Calculated properties

carbon (Fd-3m), Al<sub>C</sub> center, sublattice concentration 1/32 / GGA-PBEsol / substitutional energy: 7.0 eV
In<sub>3</sub>AsSb<sub>2</sub>(010) slab (Imm2), 13.8 Å thick film / r²SCAN / E<sub>vac</sub> − E<sub>VBM</sub>: 4.8 eV
Co<sub>3</sub>NiSi<sub>8</sub> (C2/m), V<sub>Co</sub> (q = 0) center (site 2 of 2), 36-site supercell, all Δμ = 0 relative to the elemental phases / PET-OMat-S (machine-learned potential) / defect formation energy: 2.3 eV
trihafnium tetranitride (I-43d), V<sub>Hf</sub> (q = 0) center, 28-atom supercell / r²SCAN / calculated largest eigenvalue gap in the neighborhood of the Fermi level: 2.567 eV / calculated highest occupied to lowest unoccupied eigenvalue gap: 0.000 eV; vs experimental value: undoped Hf3N4 (cubic (c-Hf3N4), I-43d): band gap 1.8 eV
InAl<sub>4</sub>Sb<sub>5</sub> (Cm), V<sub>Al</sub> (q = 0) center (site 4 of 4), 30-atom supercell / GGA-PBE (remark: doubtful) / total magnetization of the cell: 0.248 Bohr magnetons / maximum site-projected spin moment: 0.040 Bohr magnetons
GeSi<sub>2</sub>N<sub>4</sub>(010) slab (P2<sub>1</sub>/m), 6.0 Å thick film / PBE0@PBE / calculated band gap: 3.6 eV
half-Heusler IrMnSb, V<sub>Ir</sub> (q = 0) center, 24-site supercell, all Δμ = 0 relative to the elemental phases / BLYP (remark: doubtful: it includes the strain energy of another functional's geometry) / defect formation energy: 0.1 eV
HfTaSe4 (C2/m) / PBE+D3(BJ) / bulk modulus B<sub>0</sub>: 42 GPa
CeZr<sub>3</sub>O<sub>8</sub> (Pm-3m) / GGA-PBE / volume per atom: 12 A^3/atom
PtAg(11-20) slab (P-6m2), 4.2 Å thick film / PET-OMat-S (machine-learned potential) / surface energy γ: 1.4 J m⁻²
TaSe2 (P63/mmc), sheet, 2 layers / optB88-vdW / work function: 5.6 eV; vs experimental value: TaSe2 (P63/mmc): work function 5.5 eV (film, 4 layers, in-situ ultraviolet photoemission)
zirconium pentatelluride (Cmcm), W<sub>Zr</sub> center, sublattice concentration 1/6 / PBE0 / total magnetization of the cell: 3.999 Bohr magnetons / maximum site-projected spin moment: 1.004 Bohr magnetons